First-principles data

Compound; Symmetry; System; Theory; Remark; Result; expt.
MnP-type NiSi; #62; ε_[010] = -0.5%, uniaxial; PET-MAD-S 1.6 (machine-learned potential); -; volume 11.9 Å3/atom; unstrained NiSi (Pnma): volume = 12.10 Å³/atom (diffraction)
AlSc2Y3N6; #8; -; PET-MAD-S 1.6 (machine-learned potential); -; "shear modulus (VRH average) 108.9 GPa; aggregate Young's modulus Y (VRH) 263.2 GPa"; -
YGaAl2N4; C2/m; +1% uniaxial strain along [100]; r²SCAN; -; theoretical band gap Eg 2.27 eV; -
VReS4; -; sheet; PBEsol; -; "average nearest-neighbor distance ⟨dNN⟩ 2.333 Å; thickness between the outermost atoms 3.049 Å; a-axis length 3.084 Å; unit cell dimension b 5.355 Å; mean bond length between the V site and its 6 nearest neighbours 2.331 Å"; -
In2Ba3O5F2; #139; -; LAK; -; volume 17.1 Å3/atom; -
YPS4; I-4; -; PET-OMAD-S (machine-learned potential); doubtful: the cell is unstable against strain in DFT; "shear modulus (VRH average) 17.02 GPa; aggregate Young's modulus Y (VRH) 43.22 GPa; single-crystal elastic constant C11 69.00 GPa; single-crystal elastic constant C12 18.07 GPa; single-crystal elastic constant C13 21.03 GPa; single-crystal elastic constant C33 35.55 GPa"; -
CuK2As; #63; P = 4.5 GPa; optB88-vdW; -; theoretical band gap Eg 1.22 eV; -
NbFeBa2O6; #38; ferromagnetically ordered; PBE; -; theoretical band gap Eg 0.00 eV; -
rock-salt BaS; -; (001) plane strained biaxially by +1.5%, remaining dimensions unchanged; PBE; -; harmonic average of the effective mass of holes over crystal directions 0.598 m0; -
GaBaGeH; #156; (11-20) in-plane biaxial strain of +3%; PBE; -; lowest Γ-point phonon frequency excluding acoustic modes (imaginary reported as negative) 82.95 cm^-1; -
Hf3S2Se2Te2; -; isolated sheet, ε_biax = +1% in plane; r²SCAN; -; ionization potential (IP) 4.92 eV; -
ordered PbS0.5Se0.5; #166; applied [1-100]–[0001] shear of +1.5%; PBE; without LO-TO splitting; highest phonon wavenumber at q = 0 (without LO–TO splitting) 183 cm^-1; -